HSE06@PBE predicts that Ga<sub>2</sub>TeSe in P-3m1, No. 164 (+1% isotropic strain within the (0001) plane) has a theoretical E<sub>g</sub>^dir of 0.821 eV. Measurements on GaTe0.5Se0.5 (alloy, monoclinic, C2/m) find a band gap of 1.8 eV (nanostructure, photoluminescence). HSE03 predicts that KAlF4 in I-4m2 has a theoretical E<sub>g</sub>^dir of 8.307 eV. AM05 gives 3C-SiC a theoretical E<sub>g</sub>^dir of 4.440 eV. Experimentally, SiC (F-43m) has a smallest direct gap of 6.0 eV (cubic, 300 K). DFT-HSE06 predicts that K3Ta2NbO9 in P4/mmm has a theoretical E<sub>g</sub>^dir of 3.560 eV.